Simulation summary

compound  space group  system  experiment  method  result
Tl2HgSnSe4  C222  -  Tl2HgSnSe4 (tetragonal, I-42m): density 7.7871 g/cm³ (X-ray density)  r2SCAN+rVV10  ρ_calc 7.54 g/cm³; E_hull (compound itself excluded from the hull) 30 meV/atom; atomization energy per atom 2.87 eV atom⁻¹
Fe2Sn3S6  No. 157  -  -  r²SCAN  magnetic moment 0.0 μ_B/atom
Li2Mg3SnTe2  No. 166  -  -  HSE  calculated smallest direct gap 1.03 eV
LaNi5Ge3  No. 63  -  -  r²SCAN  formation enthalpy -0.5 eV atom⁻¹
Y2NiFeO6  No. 14  -  -  r²SCAN  largest atom-resolved magnetic moment 3.23 μ_B; magnetization 0.00 T; E(lowest non-FM order) − E(FM) -30.8 meV per magnetic atom
PbMnO3  R-3  -  -  r2SCAN+U  calculated Eg 2.0 eV
MnPSe4  No. 82  -  -  r²SCAN  atomic volume 27 Å^3/atom
K2FeO3  No. 15  -  -  r2SCAN+U  largest atom-resolved magnetic moment 3.12 μ_B; magnetization 0.00 T; E(lowest non-FM order) − E(FM) -50 meV per magnetic atom
YTa2B3  No. 63  NM calculation  -  GGA-PBE  ρ_calc 9.82 g/cm³; atomization energy per atom 7.22 eV atom⁻¹; electronic density of states at the Fermi level N(EF) 0.38 per eV per atom
Na2O  No. 225  -  volume 14.25 Å³/atom (diffraction)  r2SCAN+rVV10  atomic volume 14 Å^3/atom
NaTl2InF6  No. 225  -  -  HSE  atomic volume 17 Å^3/atom
C2N4SeS  No. 7  -  -  r2SCAN+D4  magnetic moment 0.0 μ_B/atom